Calculated properties

* Sc₄Co₂PdZn (space group R3̄m), ferromagnetic (0001) planes stacked antiferromagnetically: r²SCAN net spin moment 0.00 Bohr magnetons per atom
* Sr₂AuBiO₆ (space group C2/m): MACE-MPA-0 (machine-learned potential) ΔHf -1.72 eV atom⁻¹
* InCoS₂ (space group P6₃/mmc): r²SCAN ΔHf -0.45 eV atom⁻¹
* Cs₂FeF₅ (space group P4/mmm): MS1 (remark: doubtful: it includes the strain energy of another functional's geometry) ΔHf -2.63 eV atom⁻¹
* Ba₃Ga₂Ge₂ (space group Immm), constrained to the Ba₃Al₂Ge₂ lattice: GGA-PBEsol incompressibility 32 GPa
* C₃Se₈ (space group P1̄), at 0.5 GPa: HSE06+D3(BJ) calculated smallest valence-to-conduction band gap at the same k-point 2.020 eV
* CaMn₂O₃ (space group Cmmm): BEEF-vdW density of states within about 0.2 eV of the Fermi energy 0.401 states/eV per atom, degree of spin polarisation around EF -31.24 %, largest local magnetic moment (spin contribution) 3.399 μ_B
* cobalt pyrophosphate (space group P2₁/c): r²SCAN unit-cell parameter a 4.473 Å, cell length b 9.838 Å, unit cell dimension c 5.373 Å, density 4.135 g/cm3, mean NN distance 1.613 Å, β (conventional cell) 97.49 degrees; vs experimental value: a = 4.488, b = 9.923, c = 5.339 Å (X-ray diffraction, on the paper's own axes)
* Bi₃Se₃O₂ (space group I4/mmm), at 2 GPa: r2SCAN+D3(BJ) atomic volume 21.9 Å³ per atom
* La₃YAu₄Pb₄ (space group C2/m), constrained to the La₃YAu₄Ge₄ lattice: BEEF-vdW calculated energy band gap 0.00 eV
* C₁₆H₁₁N₃ (space group P1̄), at 3 GPa: HSE06+D3 calculated smallest valence-to-conduction band gap at the same k-point 2.327 eV
* C₈O₄Te₂ (space group Pnnm), ε_biax = +2% in the (001) plane: r2SCAN+D3(BJ) lowest zone-center optical phonon frequency (negative if imaginary) 19.86 cm-1
* Cs2H2Te (space group C2/c): HSE calculated smallest valence-to-conduction band gap at the same k-point 3.677 eV
* BaSbH (space group P1), ε_biax = -1.5% in the (010) plane: GGA-PBEsol unit-cell parameter a 5.284 Å, cell length b 5.478 Å, unit cell dimension c 6.442 Å, density 5.288 g/cm3, mean NN distance 2.128 Å, shortest Sb nearest-neighbour distance 2.708 Å
* LiNbO3-type ZnGeO3 (space group R3c), at 1.5 GPa: r²SCAN hole effective mass (harmonic mean over directions) 2.456 mₑ
* NbNiSi (space group Imm2): r²SCAN density of states within about 0.2 eV of the Fermi energy 0.462 states/eV per atom, energy per atom referenced to the Pnma structure 73.86 meV per atom